Simulation summary

Crystal, Space group, Case, Method, Remark, Result, expt.
ZnSiN2, "P3m1, no. 156", -, rSCAN, -, hole effective mass (harmonic mean over directions) 0.753 m_0, -
WMoSe2Te2, "P3m1, no. 156", -, MACE-MPA-0+D3(BJ) (machine-learned potential), -, atomic volume 22.5 A^3/atom, -
TaNbCN, "Cm, no. 8", external pressure of 6 GPa, PBE, -, density of electronic states g(E) within roughly 0.2 eV on either side of the Fermi level 0.510 states/eV per atom; mean Fermi velocity ⟨vF⟩ 3.424 10⁵ m/s, -
Ba2YNbO6, "Fm-3m, no. 225", -, PBEsol, -, calculated minimum direct band gap 3.049 eV, "band gap 3.8 eV (powder, diffuse reflectance)"
GaVO4, Cmmm, -, PBEsol, -, atomic volume 9.9 A^3/atom, -
ZrS2, -, "freestanding sheet, +0.75% uniaxial strain along the shortest lattice vector", PBE, -, IP 6.45 eV, -
MoVS4, -, "freestanding sheet, constrained to the HfVS4 lattice", PBE, -, net magnetization 0.08 μB/atom, -
rhombohedral perovskite RbGeI3, -, -, PBEsol, -, atomic volume 39.3 A^3/atom, RbGeI3 (Pm-3m): volume 43.07 Å³/atom (diffraction)
Ag2NiSn, Pm, +1.2% biaxial strain in the (001) plane, PBEsol, -, density of electronic states g(E) within roughly 0.2 eV on either side of the Fermi level 0.400 states/eV per atom; total energy per atom referenced to zero strain 2.352 meV atom⁻¹; average in-plane stress (tensile positive) 1.846 GPa, -
Cd3ZnI8, -, sheet, r2SCAN, -, IP 6.38 eV, -
LaAu2Si2, I4/mmm, -, PBE, -, atomic volume 19.8 A^3/atom, volume 19.15 Å³/atom (diffraction)
PdNi3GeSi3, Pm, -, MACE-MPA-0 (machine-learned potential), without LO-TO splitting, highest optical phonon frequency at Γ 372 cm^-1, -
Cd6S3Se2Te, "Cm, no. 8", -, HSE06@PBE, -, calculated minimum direct band gap 1.220 eV, -
Sc5Al2N7, "C2/m, no. 12", -, PBEsol, -, "theoretical density 4.286 g/cm3; avg. NN distance rNN 2.143 Å; lattice parameter a 13.56 Å; unit-cell edge length b 3.082 Å; unit-cell edge length c 7.556 Å; ∠(a, c) of the conventional cell 112.4 °", -
rock-salt TiN, "Fm-3m, no. 225", +1% axial strain in the [110] direction, PBEsol, -, theoretical density 5.501 g/cm3; avg. NN distance rNN 2.099 Å; smallest first-neighbour distance of nitrogen 2.099 Å; longest N–X distance (X = first-shell neighbor) 2.109 Å; average transverse strain -0.243 %, "unstrained TiN (cubic, Fm-3m): density 5.4 g/cm³ (293 K)"
CuAg3Cl4, "P-43m, no. 215", -, PBEsol+U, -, calculated minimum direct band gap 1.133 eV, -
Mg2SSe, P-4m2, -, vdW-DF2, -, atomic volume 26.2 A^3/atom, -
Cu2FeSSe2, "P3m1, no. 156", -, HSE06, -, net magnetization 0.29 μB/atom, -
NaSn2As2, "R-3m, no. 166", -1.2% axial strain in the [1-100] direction, PBEsol, -, "density of electronic states g(E) within roughly 0.2 eV on either side of the Fermi level 0.307 states/eV per atom; total energy per atom referenced to zero strain 0.795 meV atom⁻¹; σ (uniaxial, tension positive) -0.818 GPa", -
Ca2ZnO2Cl2, "I4/mmm, no. 139", -, MACE-MPA-0 (machine-learned potential), without LO-TO splitting, highest optical phonon frequency at Γ 552 cm^-1, -
Ca5ZnO6, "P-3m1, no. 164", -, PBE, -, calculated minimum direct band gap 3.653 eV, -
Zn4Ta2O9, P-3c1, +2% biaxial strain in the (10-10) plane, LDA, -, average in-plane stress (tensile positive) 5.073 GPa, -
TiSiO4, "Pmma, no. 51", biaxially strained by +2.25% in the (001) plane, PBE, doubtful, average electron effective mass 1.38 m_0, -
B2AlP2Sb, "P3m1, no. 156", -, MS2, -, hole effective mass (harmonic mean over directions) 0.306 m_0, -